First-principles data

- FeCoPdNi (space group Pmmm), uniaxially strained by -1% along [100]: MACE-MPA-0 (machine-learned potential) E_strain 0.579 meV per atom, stress along the uniaxial loading direction (positive for tension) -1.458 GPa
- Fe4Co5Pd (space group Cmmm): DFT (PBE) magnetic moment 1.9 Bohr magnetons per atom
- CdCl2-type NiCl2 (space group R-3m): mBJ magnetic moment 0.7 Bohr magnetons per atom
- Ga3AlAs4 (space group P3m1): DFT (PBEsol) cell volume per atom 23 Å3/atom
- AgPbCr2F9 (space group C2/c): PBE+U cell volume per atom 14 Å3/atom
- Sr2ZrSnO6 (space group P4/mmm): DFT (PBEsol) calculated density 5.806 g cm⁻³, average nearest-neighbor distance 2.212 Å, lattice parameter along the a axis 5.781 Å, unit-cell parameter c 4.117 Å, average of the 5 shortest interatomic distances from the Sr site 2.893 Å
- W2S3Se, sheet: DFT (LDA) (remark: doubtful) E_vac − E_VBM 5.6 eV
- HgBi3 (space group I4/mmm): vdW-DF-cx average Fermi velocity 10.20 10⁵ m/s
- Al2Cu (space group P4/mmm): EAM (force field) cell volume per atom 17 Å3/atom [measured: Al2Cu (I4/mcm): volume 14.96 Å³/atom (diffraction)]
- lithium arsenide (Li3As) (space group P6_3/mmc), using the Li3P cell parameters: DFT (PBEsol) stiffness matrix element C33 119.8 GPa, stiffness matrix element C44 25.25 GPa
- YPt5 (space group P6/mmm), using the YRh5 cell parameters: DFT (LDA) calculated band-gap energy 0.0 eV
- cryolite-type sodium hexafluoroyttrate (space group P2_1/c): DFT (PBEsol) cell volume per atom 14 Å3/atom
- CsTaS3 (space group P6_3mc), +2% biaxial strain parallel to (0001), zero out-of-plane strain: PET-OMat-S (machine-learned potential) E_strain 1.958 meV per atom, mean in-plane stress (negative in compression) 0.489 GPa
- AlIn4GaTe3Se3, sheet, +1.5% biaxial strain in its plane: DFT (PBEsol) E_strain 2.870 meV per atom, average in-plane stress (tensile positive) 0.994 N/m
- Al3P2As (space group P3m1): r2SCAN+rVV10 Hill-averaged shear modulus G_H 49.34 GPa, Hill-averaged Young's modulus 124.6 GPa, stiffness matrix element C11 162.9 GPa, stiffness matrix element C12 54.82 GPa, stiffness matrix element C13 44.33 GPa
- CoFe (space group Pm-3m), P = 6 GPa: revPBE cell volume per atom 12 Å3/atom [measured: CoFe (Pm-3m) at ambient pressure: volume 11.66 Å³/atom (diffraction)]
- Sn2Si2CGe3 (space group Amm2), uniaxially strained by +1% along [010]: DFT (LDA) DOS near E_F (about ±0.2 eV) 0.119 states/eV per atom
- Fe6Co6PtNi (space group P4mm), P = 8 GPa: DFT (PBE) relative volume variation -3.692 %
- ScGaAl2N4 (space group P3m1): DFT (LDA) CBM effective mass 0.88 m0
- gold(I) iodide (AuI) (space group P4_2/ncm): MACE-MPA-0+D3(BJ) (machine-learned potential) (remark: without LO-TO splitting) highest-frequency Γ mode without LO–TO splitting 200 cm^-1
- LaTaO2S2 (space group R-3m): SevenNet-l3i5 (machine-learned potential) Hill-averaged shear modulus G_H 39.02 GPa, Hill-averaged Young's modulus 106.4 GPa, stiffness matrix element C11 161.0 GPa, stiffness matrix element C12 112.7 GPa, stiffness matrix element C13 95.96 GPa, stiffness matrix element C33 244.6 GPa
- InGaS2 (space group P-6m2): GW (G0W0 from PBEsol) calculated smallest valence-to-conduction band gap at the same k-point 1.896 eV
- RbPbF3 (space group Pm-3m), at 2 GPa: HSE06@PBE calculated band-gap energy 3.3 eV
- Hf2ZrTiO8 (space group I-42m), uniaxially strained by +1% along [110]: DFT (r2SCAN) cell volume per atom 11 Å3/atom
- PbSi5C3Ge3 (space group Pm): PET-OMat-S (machine-learned potential) ΔE_f 0.3 eV atom⁻¹
- SiGe (space group Cm), uniaxially strained by +3% along [100]: Tersoff (force field) E_strain 8.295 meV per atom, stress along the uniaxial loading direction (positive for tension) 4.188 GPa
- Sn2Si3C4Ge (space group Cm), biaxial ε_∥ = +3%, (001) plane: DFT (LDA) DOS near E_F (about ±0.2 eV) 0.088 states/eV per atom
- Co5Rh (space group Pmm2): DFT (r2SCAN) magnetic moment 1.6 Bohr magnetons per atom
- beta-cobalt aluminide, uniaxially strained by +1.5% along [111]: SevenNet-0 (machine-learned potential) cell volume per atom 12 Å3/atom
- hafnium oxide (HfO2) (space group Pbca): DFT (PBEsol) bulk elastic modulus 195 GPa [measured: bulk modulus 220 GPa (at room temperature, by x-ray diffraction under pressure)]
- AgCu (space group P3m1): DFT (PBEsol) cell volume per atom 14 Å3/atom
- NiVAs2 (space group Pmn2_1), uniaxially strained by +1.6% along [100]: DFT (PBEsol) magnetic moment 0.2 Bohr magnetons per atom